Formula & Symmetry & System & Method & Remark & Result & lab value \\
\hline
monoclinic Zn$_{2}$Cd$_{2}$SiGeS$_{8}$ & #12 & - & PET-MAD-S 1.6+D3(BJ) (machine-learned potential) & - & formation energy -0.67 eV atom⁻¹ & - \\
Zr$_{3}$Hf$_{2}$S$_{10}$ & - & Se replacing S (site 2 of 5) in a sheet, 1 in 20 & r2SCAN & - & ΔE$_{sub}$ 0.40 eV & - \\
tetragonal lead(II) iodide (001) surface & #136 & 11.8 Å film & PBEsol & - & ionization potential 5.86 eV & - \\
rhombohedral ZnCd$_{4}$Te$_{5}$ (11$\bar{2}$0) surface & #160 & 9.1 Å film & r2SCAN & - & computed VBM–CBM gap 1.90 eV & Cd0.8Zn0.2Te (alloy, F-43m): optical gap 1.57 eV (300 K, transmission cut-on energy, optical transmission) \\
α-germanium selenide & #62 & two-dimensional crystal, 1 layer & SCAN & - & ionization potential 4.63 eV & GeSe (orthorhombic (GeS-type, Pnma)): ionisation energy 5.47 eV (photoemission) \\
trigonal GaInSe$_{2}$ & #164 & - & HSE06@PBE & - & computed direct band gap 1.095 eV & - \\
corundum-type In2O3 & R-3c & (0001) surface, 9.8 Å film & PBEsol & - & ionization potential 7.05 eV & In2O3 (Ia-3): ionisation energy 8.15 eV \\
monoclinic SnPb$_{2}$Hg (010) surface & #8 & 5.1 Å film & PBEsol & - & density of states at the Fermi level 0.444 states/eV per atom & - \\
rhombohedral InAl$_{5}$Y$_{2}$N$_{8}$ & #166 & - & PW91 & - & CBM effective mass 0.42 m_e & - \\
rhombohedral SnSiGe$_{2}$ (11$\bar{2}$0) surface & #160 & 6.3 Å film, hydrogen-capped & LDA & - & EA 3.42 eV & - \\
NiO & R-3m & neutral O interstitial, 28-atom cell & PBE & doubtful & total spin moment per cell 0.001 Bohr magnetons & - \\
Ta2WS6 & Cm & sheet, 1 layer & PBE+D3(BJ) & - & WF 5.87 eV & - \\
SiP & - & sheet & LDA & - & ionization potential 6.00 eV & - \\
tungsten disilicide & - & (001) thin film, about 12 Å thick & RPBE & - & DOS within ~0.2 eV of E$_{F}$ 0.494 states/eV per atom & - \\
orthorhombic Na$_{2}$K$_{2}$PCl & #31 & - & PET-OMat-S (machine-learned potential) & - & formation energy -0.83 eV atom⁻¹ & - \\
tetragonal B$_{2}$Te$_{5}$ & #87 & Zn replacing B, 25% Zn & PBE & - & cell parameter a 7.843 Å; c-axis lattice parameter 6.399 Å; mean dopant–neighbour distance over the 4 closest atoms 2.622 Å; change in average atomic volume 0.272 % & - \\
PbSO3 & P21/m & (010) surface, 10.6 Å film & PBEsol & - & surface energy γ 0.36 J/m2 & - \\
monoclinic SnSi$_{11}$ & #8 & - & r2SCAN & - & cell parameter a 10.82 Å; lattice parameter b 3.895 Å; c-axis lattice parameter 13.07 Å & - \\
orthorhombic TiTaSi$_{2}$ (100) surface & #65 & 8.9 Å film & WC & doubtful: it includes the strain energy of another functional's geometry & surface energy γ 2.22 J/m2 & - \\
monoclinic antimony tribromide & #12 & two-dimensional crystal, 2 layers & HSE06@PBE & - & computed VBM–CBM gap 3.08 eV & - \\
fcc aluminum (001) surface & - & 10.0 Å film & LDA & - & avg. NN distance r$_{NN}$ 2.817 Å; extent of the slab's atomic coordinates along the surface normal 8.127 Å; shortest interatomic contact 2.817 Å & - \\
wurtzite aluminum nitride (10$\bar{1}$0) surface & - & 10.8 Å film & LAK & - & computed VBM–CBM gap 3.12 eV & bulk AlN (P63mc): band gap 6.0 eV (direct) \\
monoclinic indium germanate (110) surface & - & 10.5 Å film & vdW-DF2 & doubtful: it includes the strain energy of another functional's geometry & surface energy γ 0.62 J/m2 & - \\
trigonal ZnSnSeTe & #156 & Al replacing Sn (3-fold site), 1 in 8 & PET-OMat-S (machine-learned potential) & doubtful: it includes the strain energy of another functional's geometry & ΔE$_{sub}$ 0.00 eV & - \\